Calculations on cubic KTaO3 with r²SCANh (remark: without LO-TO splitting) yield a top zone-centre optical mode of 536 1/cm. Experimentally, it has a highest zone-centre phonon of 838 cm⁻¹ (cubic perovskite, 295 K, infrared reflectance). With AM05, we obtain for 2-MnP4 a cell parameter a of 5.048 Å, a unit cell dimension b of 5.761 Å, a unit-cell edge length c of 5.799 Å, an α of 107.42 °, a crystallographic angle β of 115.87 ° and a unit-cell parameter γ of 93.90 °. Measurements on it find a = 5.861, b = 5.104, c = 5.836 Å (diffraction, on the paper's own axes).